Computed values

| Formula | Space group | System | Theory | Result |
|---|---|---|---|---|
| K5La4HO8 | P-1, No. 2 | site: La1 | an estimate of Ce³⁺'s light (PBEsol ΔSCF and a learned potential's force constants) | estimated Stokes shift of Ce³⁺ 0.39 eV; estimated width of each of Ce³⁺'s two emission bands at 300 K 319 meV |
| KRh3O6 | P-6m2 | - | DFT (r2SCAN) | density 4.79 g/cm³; energy above competing phases 75 meV/atom; cohesive energy 4.49 eV/atom; states at Fermi level 0.58 per eV per atom |